Task: estimate the r²SCAN result for B2 TiCo (space group Pm-3m).
Answer: formation energy per atom -0.4 eV atom⁻¹
Experimentally, it has a formation enthalpy of -82.6 kJ/mol (298 K, direct synthesis calorimetry).